Simulation summary

PET-OMat-S (machine-learned potential) predicts that Nb5VRhNi in Pmm2 (remark: without LO-TO splitting) has a highest optical phonon frequency at Γ of 307 cm⁻¹.

DFT-PBEsol predicts that B3 BeTe (+2.4% uniaxial deformation along [110]) has a calculated VBM–CBM gap of 1.62 eV. Measurements on unstrained BeTe (zinc blende, F-43m) find a band gap of 2.8 eV (300 K, indirect, optical reflection).

HSE12s predicts that Ga$_2$TeSe in P$\bar{3}$m1, No. 164 (remark: doubtful: the result may owe much to the strain of another method's geometry) has a calculated VBM–CBM gap of 1.07 eV. In experiments on GaTe0.5Se0.5 (alloy, monoclinic, C2/m), the band gap is 1.8 eV (nanostructure, photoluminescence).

DFT-r2SCAN gives Ba2GaTaO6 in Fm-3m a calculated VBM–CBM gap of 4.42 eV.

MACE-MPA-0 (machine-learned potential) predicts that MnSnF$_6$ in P$\bar{1}$, No. 2 has a volume per atom of 16.6 Å³/atom. In the lab, MnSnF6 (R-3) shows a volume of 14.93 Å³/atom (diffraction).

HSE06+D3(BJ) gives TiSn$_3$SSe$_7$ in P3m1, No. 156 a heat of formation of -0.65 eV atom⁻¹.

SOGGA gives ScBN$_2$ in P2$_1$/m, No. 11 (remark: doubtful: it includes the strain energy of another functional's geometry) a heat of formation of -0.59 eV atom⁻¹.

GFN1-xTB (tight binding) predicts that AlB$_4$N$_5$ in I$\bar{4}$, No. 82 (-1.5% uniaxial deformation along [001]) has a hole conductivity effective mass (directional harmonic mean) of 0.933 m_0, a ΔE vs. the undeformed cell of 2.110 meV per atom and a longitudinal stress in uniaxial tension (+) or compression (−) of -6.506 GPa.

r²SCAN+rVV10 gives Nb$_4$Mo$_3$Ru$_2$ in P$\bar{3}$m1, No. 164 a N(E) within ~0.2 eV of E$_F$ of 0.584 states/eV per atom.

DFT-r2SCAN predicts that V2Ir3Zn in P4/mmm (at 1.5 GPa) has a volume change of -0.572 %.

Stillinger-Weber (force field) predicts that Cd$_8$S$_5$Se$_2$Te in P3m1, No. 156 has a volume per atom of 26.5 Å³/atom.

DFT-PBEsol gives Mn$_3$Pt$_4$Ni in Cmmm, No. 65 (+2.4% uniaxial deformation along [100]) a longest Mn–X distance (X = first-shell neighbor) of 2.709 Å and an average transverse strain of -0.748 %.

DFT-PBEsol predicts that Ga$_4$NP$_3$ in P3m1, No. 156 (+1% uniaxial deformation along [1$\bar{1}$00]) has a R at 589 nm of 31.14 %, a real refractive index (589 nm) of 3.509, a 589 nm extinction coefficient of 0.233, a real refractive index (193 nm) of 1.502 and a 193 nm extinction coefficient of 2.794.

DFT-PBEsol predicts that FeB-type TiSi in Pnma, No. 62 (+2.25% shear deformation between [001] and [010]) has a N(E) within ~0.2 eV of E$_F$ of 0.300 states/eV per atom, a ΔE vs. the undeformed cell of 2.270 meV per atom and a shear stress σ$_s$ of 2.220 GPa.

HSE06+D3 gives C$_6$H$_{14}$Fe$_2$N$_4$O$_4$Se$_2$ in P$\bar{1}$, No. 2 a crystal density of 2.200 g/cm3, a nearest-neighbor distance averaged over all atoms of 1.198 Å, a unit-cell edge length a of 5.249 Å, a b-axis lattice constant of 7.440 Å, a lattice parameter c of 9.437 Å and an avg. 1NN shell distance (Se site) of 1.961 Å.

DFT-HSE06 gives Ti3Rh in Cmcm a lowest zone-centre optic mode frequency (negative when imaginary) of 121.5 cm⁻¹.

DFT-r2SCAN predicts that Cd$_2$As$_3$I in C2/c, No. 15 ((010) plane strained biaxially by +2%) has a CBM effective mass of 0.28 m_0.

DFT-HSE06 predicts that InSbO$_4$ in Cmcm, No. 63 has a volume per atom of 14.7 Å³/atom.

DFT-HSE06 gives orthorhombic MgSiN2 in Pna21 a threshold energy for strong absorption (10 per micrometer) of 6.779 eV, a R at 589 nm of 10.48 %, a real refractive index (589 nm) of 1.958, a 589 nm extinction coefficient of 0.000, a real refractive index (193 nm) of 2.495 and a 193 nm extinction coefficient of 0.070.

PBEsol+DMFT predicts that FePtPdCo in I$\bar{4}$m2, No. 119 has a largest screened d-shell local moment in the paramagnetic phase of 2.719 μ_B and a largest instantaneous d-electron local moment of 2.900 μ_B.

DFT-PBEsol predicts that RbLiMoO4 in P31c has a heat of formation of -2.21 eV atom⁻¹.

GFN1-xTB (tight binding) gives WMo3S6Se2 in Imm2 (remark: doubtful: it relaxed to a cell whose proportions differ from the given one's by over 8%) a calculated direct gap E$_g$,dir of 0.839 eV.

PET-OMat-S (machine-learned potential) gives MnRh$_5$Ni$_2$ in I4/mmm, No. 139 a c$_{44}$ of 146.5 GPa, a Hill-averaged Poisson ratio of 0.173, a polycrystalline longitudinal elastic wave velocity v$_l$ of 4.897 km s⁻¹, a polycrystalline transverse sound velocity of 3.079 km s⁻¹ and a Debye temperature derived from elastic moduli of 428.0 K.

DFT (LDA) gives Cu$_2$MgGeS$_2$Te$_2$ in C2, No. 5 a calculated direct gap E$_g$,dir of 0.422 eV.